Within DFT-HSE06, the (010) surface of AlBN2 (space group Pmc21) (20.1 Å film) is found to have a theoretical lowest direct bandgap of 3.187 eV. The (110) surface of K₂NaCl₃ (space group I4/mmm, no. 139) (thickness t = 12.4 Å) was studied in DFT (LDA), where its E_vac − E_VBM equals 6.46 eV. Within DFT-r2SCAN, a neutral Se-on-Ni antisite in LiAlNi4Se8 (space group I-4m2) (28-atom cell, from the pure elements) is found to have a formation enthalpy of 2.01 eV. Within DFT-HSE06, the (110) surface of K₆Cl₅Br (space group P2/m, no. 10) (thickness t = 7.9 Å) is found to have a conduction band minimum below the vacuum level of 1.74 eV. Within RPBE, the (010) surface of InAlO3 (space group Cc) (6.1 Å film) is found to have a conduction band minimum below the vacuum level of 4.12 eV. Within DFT-r2SCAN, D023 ZrAl3 (space group I4/mmm) is found to have an electronic DOS in a window of about ±0.4 eV centered on the Fermi energy of 0.251 states/eV per atom. The (110) surface of monoclinic indium germanate (thickness t = 10.6 Å) was studied in optB88-vdW (remark: doubtful: it includes the strain energy of another functional's geometry), where its surface formation energy equals 1.01 J/m^2. Bi incorporated on the Mo sublattice (Bi_{Mo}) (site 2 of 2) in molybdenum mononitride (space group P6₃/mmc, no. 194) (on 1 of 16 sublattice sites) was studied in DFT-PBE, where its substitution energy E_sub equals 5.18 eV. The (100) surface of Sn6Ge3PbSi2 (space group C2) (13.3 Å film) was studied in DFT-PBE, where its surface formation energy equals 0.71 J/m^2. Within optB88-vdW, Pt substituting for Pd in ThCr2Si2-type BaPd2As2 (space group I4/mmm) (1 in 10) is found to have an electronic DOS in a window of about ±0.4 eV centered on the Fermi energy of 0.472 states/eV per atom. Within r²SCAN+D3(BJ), SnO2 (space group P42/nmc) is found to have a volume per atom of 11.3 Å3/atom. In experiments on SnO2 (P42/mnm), the volume is 11.97 Å³/atom (diffraction). Within HSEsol, the (010) surface of hafnium titanate (space group P2₁/m, no. 11) (thickness t = 3.6 Å) is found to have an E_vac − E_VBM of 8.98 eV. bismuth antimonide (space group Pm3̄m, no. 221) was studied in PET-OMat-S (machine-learned potential), where its ΔE_mix vs. Im3̄m Sb and Im3̄m Bi equals -2.517 meV/atom. The (11-20) surface of AlGaAs2 (space group P3m1) (16.0 Å film) was studied in DFT-PBEsol, where its E_vac − E_VBM equals 5.13 eV. Within DFT-HSE06, the (110) surface of BiNbTe4 (space group Imma) (5.7 Å film) is found to have a theoretical energy band gap of 0.41 eV. CoZn (space group P6̄m2, no. 187) was studied in DFT-PBEsol, where its electronic DOS in a window of about ±0.2 eV centered on the Fermi energy equals 1.141 states/eV per atom, its average Fermi velocity equals 2.574 10⁵ m/s, its spin polarization near the Fermi level equals -60.82 % and its maximum site-projected spin moment equals 1.298 μ_B. The (001) surface of TaW2 (space group Fmmm) (6.7 Å film) was studied in DFT-PBE, where its E_vac − EF equals 4.96 eV. The (010) surface of PtNiCu₂ (space group C2/m, no. 12) (thickness t = 7.9 Å) was studied in DFT-PBEsol, where its theoretical energy band gap equals 0.00 eV. Within DFT (LDA), a 2D sheet of tin monoxide (space group Pmn2₁, no. 31) (2 layers thick) is found to have a conduction band minimum below the vacuum level of 3.40 eV. Experiment gives SnO (P4/nmm) an electron affinity of 3.8 eV (printed film about 4 nm thick, UPS). Within LDA (VWN), lanthanum tritelluride (space group Cmcm, no. 63) is found to have an electronic DOS in a window of about ±0.2 eV centered on the Fermi energy of 0.250 states/eV per atom. Within DFT (LDA), the (110) surface of Fe₂CoAu (space group Pmmm, no. 47) (thickness t = 6.5 Å) (remark: doubtful: it includes the strain energy of another functional's geometry) is found to have a surface formation energy of 2.14 J/m^2. Within PBE+D3(BJ), niobium disulfide (space group P6₃/mmc, no. 194) is found to have a volume per atom of 18.2 Å3/atom. Within rev-vdW-DF2, a neutral lattice vacancy (Vac_{C}) (site 1 of 2) in carbon (space group C2/m, no. 12) (36-atom supercell) (remark: doubtful: the moment doesn't fit the electron count, so bands are partly filled on this k-mesh) is found to have a net spin magnetic moment per cell of 0.937 μ_B and a maximum site-projected spin moment of 0.143 μ_B. Within DFT-PBE, InGa₃S₆ (space group R3, no. 146) is found to have a K0 of 78 GPa. Within PBE+D3(BJ), TaMo₃S₈ (space group Imm2, no. 44) is found to have a unit-cell edge length a of 3.191 Å, a b-axis lattice constant of 23.89 Å and a c of 5.530 Å. Within DFT-PBE, P incorporated on the B sublattice (P_{B}) in hexagonal tantalum diboride (12.5% P-doped, under +0.75% (0001) epitaxial strain) is found to have an electronic DOS in a window of about ±0.4 eV centered on the Fermi energy of 0.393 states/eV per atom. C incorporated on the N sublattice (C_{N}) in rocksalt hafnium nitride (space group Fm3̄m, no. 225) (on 1 of 16 sublattice sites) was studied in DFT (LDA), where its electronic DOS in a window of about ±0.4 eV centered on the Fermi energy equals 0.289 states/eV per atom. Within PBEsol+D3, cubic gallium antimonide (remark: doubtful: it includes the strain energy of another functional's geometry) is found to have a formation energy of -0.13 eV per atom. In experiments on it, the formation enthalpy is -44 kJ/mol (zincblende, 298 K). A15 Mo3Os (space group Pm-3n) was studied in DFT-r2SCAN, where its electronic DOS in a window of about ±0.4 eV centered on the Fermi energy equals 0.925 states/eV per atom. Within DFT (LDA), C incorporated on the N sublattice (C_{N}) in HfMoN₂ (space group P6̄m2, no. 187) (on 1 of 18 sublattice sites) (remark: doubtful: it includes the strain energy of another functional's geometry) is found to have a substitution energy E_sub of 1.96 eV. Within DFT-PBE, the (112̄0) surface of NiAs-type IrSn (space group P6₃/mmc, no. 194) (thickness t = 8.1 Å) (remark: doubtful) is found to have an electronic DOS in a window of about ±0.2 eV centered on the Fermi energy of 0.653 states/eV per atom. Within DFT-PBEsol, the (100) surface of TaWO₄ (space group Cmmm, no. 65) (thickness t = 10.5 Å) (remark: doubtful) is found to have an electronic DOS in a window of about ±0.2 eV centered on the Fermi energy of 0.457 states/eV per atom.